First-principles data

| Formula | Symmetry | Case | Functional | Remark | Result | measured |
|---|---|---|---|---|---|---|
| In3AsSb2 | P63mc, #186 | - | HISS | - | volume 32.1 Å³ per atom | - |
| CsRbSe | F-43m, #216 | same cell size and shape as CsRbTe | RS-DDH | - | theoretical bandgap 3.15 eV | - |
| RbCs2Bi | Fm-3m, #225 | - | DFT-PBEsol | - | lowest ω_opt(Γ) (< 0 if imaginary) 31.43 cm^-1 | - |
| Ca2Au | I4/mmm, #139 | - | DFT-r2SCAN | doubtful | density of electronic states g(E) within roughly 0.2 eV on either side of the Fermi level 0.704 states/eV per atom; Fermi-surface average of vF 5.215 10⁵ m/s | - |
| bismuthinite (Bi2S3) | Pnma | - | r2SCAN+D3(BJ) | - | volume 25.0 Å³ per atom | volume 25.35 Å³/atom (diffraction) |
| BaSrCuO2Se | I4/mmm, #139 | (001)-plane biaxial strain: +1% | PET-MAD-S 1.6 (machine-learned potential) | - | E_strained − E_unstrained 2.417 meV/atom; average in-plane normal stress (+ tensile, − compressive) 2.016 GPa | - |
| Cs2SiCl6 | Fm-3m, #225 | - | DFT-r2SCAN | - | enthalpy of formation -1.79 eV per atom | - |
| Sr6Bi3IBr2 | C2/m, #12 | +4.5% biaxial (001) strain at constant perpendicular cell length | DFT-HSE06 | - | theoretical bandgap 1.35 eV | - |
| KRbLi2S2 | P4mm, #99 | - | DFT-r2SCAN | - | κl,avg (300 K) 2.203 W m⁻¹ K⁻¹; κph(300 K) perpendicular to the c axis 2.733 W m⁻¹ K⁻¹; lattice thermal conductivity in the c direction at 300 K 1.143 W m⁻¹ K⁻¹; directionally averaged lattice thermal conductivity at 300 K without isotope scattering 2.222 W m⁻¹ K⁻¹ | - |
| K2NaN9 | C2/m, #12 | - | DFT-PBEsol | - | bulk modulus K 20 GPa | - |
| VS | Cm, #8 | - | PET-OMat-S (machine-learned potential) | - | volume 14.2 Å³ per atom | VS (P63/mmc): volume 14.21 Å³/atom (diffraction) |
| Ti3Pt2Ga | P4/mmm, #123 | - | DFT (LDA) | - | density of electronic states g(E) within roughly 0.2 eV on either side of the Fermi level 0.944 states/eV per atom | - |
| RbNa2CuO2 | I4/mmm, #139 | - | DFT-r2SCAN | - | enthalpy of formation -1.22 eV per atom | - |
| RbNa2OCl | P4/mbm, #127 | - | DFT-PBEsol | - | volume 22.7 Å³ per atom | - |
| ZrV4W | F-43m, #216 | - | DFT-r2SCAN | - | theoretical density 8.735 g/cm³; ⟨dNN⟩ 2.666 angstrom; cell parameter a 7.141 angstrom; mean bond length between the Zr site and its 16 nearest neighbours 2.993 angstrom | - |
| MgHfRuPt | F-43m, #216 | - | DFT (LDA) | - | volume 15.5 Å³ per atom | - |
| cinnabar-type HgSe | P3221, #154 | (11-20)-plane biaxial strain: +1.5% | r2SCAN+D3(BJ) | without LO-TO splitting | highest-frequency Γ mode without LO–TO splitting 224 cm^-1 | unstrained HgSe (F-43m): highest zone-centre phonon 133 cm⁻¹ (90 K, Raman scattering) |
| As3S3O2 | I4/mmm | - | MACE-MPA-0+D3(BJ) (machine-learned potential) | without LO-TO splitting | highest-frequency Γ mode without LO–TO splitting 595 cm^-1 | - |
| BaGa2PbO6 | R-3 | - | DFT-PBEsol | - | volume 15.5 Å³ per atom | - |
| Ba3SrBi2O | Immm | - | PBEsol+D3 | doubtful: the cell and its end members may not have kept one structure | alloy formation enthalpy from the I4/mmm parent compounds Ba4Bi2O and Sr4Bi2O -16.69 meV/atom | - |
| NbSi4C2Ge3 | Imm2 | - | DFT-r2SCAN | - | density of electronic states g(E) within roughly 0.2 eV on either side of the Fermi level 0.403 states/eV per atom | - |
| TaW4Mo | P-3m1 | - | DFT-HSE06 | - | theoretical bandgap 0.00 eV | - |
| Pd2Cu2InSn | I4mm | - | PET-OMAD-S (machine-learned potential) | - | bulk modulus K 121 GPa | - |
| Mg3ZnO4 | Cmmm, #65 | - | DFT-HSE06 | - | theoretical bandgap 5.28 eV | - |
| Mo2Ru | Cmme, #67 | - | DFT-r2SCAN | - | density of electronic states g(E) within roughly 0.2 eV on either side of the Fermi level 1.003 states/eV per atom; direction-averaged ωp 6.469 eV; ρ0λ averaged over transport directions 6.741 10⁻¹⁶ Ω m² | - |
| InAl2N3 | P3m1, #156 | (10-10)-plane biaxial strain: +0.75% | PET-OMat-S (machine-learned potential) | - | volume 12.5 Å³ per atom | - |
| TiPt2S2Se4 | P3m1, #156 | - | rVV10 | - | volume 21.6 Å³ per atom | - |
| InGaAl2N4 | R-3m, #166 | uniaxially strained by -3% along [0001] | DFT-r2SCAN | - | cell parameter a 3.013 angstrom; unit-cell edge length c 28.77 angstrom; theoretical density 6.486 g/cm³; ⟨dNN⟩ 2.082 angstrom; shortest N nearest-neighbour distance 2.045 angstrom; first-shell N bond distance (max.) 2.244 angstrom | - |
| InGaAl4P6 | P3m1, #156 | (0001)-plane biaxial strain: -1% | DFT-PBEsol | - | volume 20.9 Å³ per atom | - |
| Pb4GeS3Se2 | I4mm, #107 | same cell size and shape as Pb4SnS3Se2 | DFT-r2SCAN | - | ⟨dNN⟩ 2.779 angstrom; mean bond length between the Ge site and its 6 nearest neighbours 2.992 angstrom | - |
| anti-CdI2-type Ti2O | - | [11-20], [1-100] shear strain component = +4.5% | HSE12s | - | lowest ω_opt(Γ) (< 0 if imaginary) 181.0 cm^-1 | - |
| Ba2SrBi2 | P-3m1, #164 | - | vdW-DF2 | - | volume 48.4 Å³ per atom | - |